C7H3ClN2O2 in P-1 | rVV10 | calculated minimum direct band gap: 2.501 eV
Zr2PtPd in P21/m | DFT-PBEsol (remark: doubtful) | average DOS within approximately ±0.2 eV of the Fermi level: 0.527 states/eV per atom
CaSbAsO6 in P-31m | mBJ (remark: doubtful) | directionally averaged hole effective mass (harmonic mean): 5.573 m_e
Ti3Ni4 in I4/mmm | PET-OMat-S (machine-learned potential) | mean atomic volume: 13.1 Å^3/atom [experiment: Ti3Ni4 (R-3): volume 13.23 Å³/atom (diffraction)]
MnGa4 in Im-3m, +4.5% shear strain between [110] and [001] | v2-sregTM (remark: not the ground state) | calculated band-gap energy: 0.00 eV [experiment: unstrained MnGa4 (Im-3m): band gap 0 eV (a metal, no gap)]
C4H4I2ZnN2 in Imma, at 6 GPa | sX-LDA | calculated band-gap energy: 1.71 eV
TiNi3Si2 in P-6m2 | DFT-PBEsol | E_f: -0.37 eV per atom
CaSiS3 in Pm-3m | DFT (r2SCAN) | average DOS within approximately ±0.2 eV of the Fermi level: 0.360 states/eV per atom | Hill-averaged shear modulus G_H: 42.94 GPa | modulus of elasticity (Hill average): 108.8 GPa | single-crystal elastic constant C11: 129.1 GPa | single-crystal elastic constant C12: 52.27 GPa | single-crystal elastic constant C44: 46.26 GPa
Cu9In2Ge in P4/mmm, +2% biaxial strain in the (110) plane | PET-OMAD-S (machine-learned potential) | mean atomic volume: 13.4 Å^3/atom
RuRhNi2Cu8 in I4/mmm | PBEsol+DMFT | long-time d-shell moment in the paramagnet (maximum over sites): 0.589 μ_B | largest equal-time local magnetic moment of any d shell: 1.620 μ_B | quasiparticle mass renormalisation: 1.475
AlAsSiS in P3m1, -1% biaxial strain in the (0001) plane | rev-vdW-DF2 | calculated band-gap energy: 1.03 eV
Mg2ZrAu in I4/mmm | WC | average DOS within approximately ±0.2 eV of the Fermi level: 0.411 states/eV per atom
BaPd2Sb2 in I4/mmm, +3.6% uniaxial strain along [100], other dimensions held | HSEsol | average DOS within approximately ±0.2 eV of the Fermi level: 0.367 states/eV per atom
ScU3Cu8Si8 in I4mm, +4.5% biaxial strain in the (001) plane | BEEF-vdW | net spin moment: 0.34 Bohr magnetons per atom
MgHCl in P63/mmc, +2.25% biaxial strain in the (11-20) plane | DFT-PBEsol | directionally averaged hole effective mass (harmonic mean): 0.776 m_e | energy relative to the unstrained structure: 2.615 meV/atom | average in-plane normal stress (+ tensile, − compressive): 1.121 GPa
TiRhCu in Cmcm | DFT (r2SCAN) | average DOS within approximately ±0.2 eV of the Fermi level: 0.391 states/eV per atom
MnGe2SSe2 in Imm2 | MACE-MPA-0 (machine-learned potential) | lowest ω_opt(Γ) (< 0 if imaginary): -104.1 cm⁻¹
CuGa4MnSe8 in R3m, +3% biaxial strain in the (0001) plane | DFT (r2SCAN) | mean atomic volume: 22.5 Å^3/atom
SrFe2Se4 in I4/m | PBEsol+SOC | net spin moment: 0.15 Bohr magnetons per atom
lanthanum antimonide in F-43m | HSE12 (remark: doubtful: it includes the strain energy of another functional's geometry) | energy per atom referenced to the Pm-3m structure: 228.6 meV/atom
Pd3AuZn in C2/c | hybrid DFT (HSE06) | average DOS within approximately ±0.2 eV of the Fermi level: 0.237 states/eV per atom
Hf3Nb2C3N2 in I4/mmm | DFT (r2SCAN) | single-crystal elastic constant C33: 550.7 GPa | single-crystal elastic constant C44: 163.0 GPa | Hill-averaged Poisson ratio: 0.220 | longitudinal wave speed c_L in a polycrystal: 6.886 km s⁻¹ | transverse sound velocity v_t of the polycrystalline aggregate: 4.125 km s⁻¹ | Θ_D (elastic): 599.1 K
In2Ga3As2Bi3 in Imm2, -0.75% biaxial strain in the (001) plane | DFT (r2SCAN) | longest In–X distance (X = first-shell neighbor): 2.869 Å | (001) out-of-plane strain: 0.764 %
ordered Ir2Mg0.5Zn0.5Hf in I4/mmm | SCAN | average DOS within approximately ±0.2 eV of the Fermi level: 0.166 states/eV per atom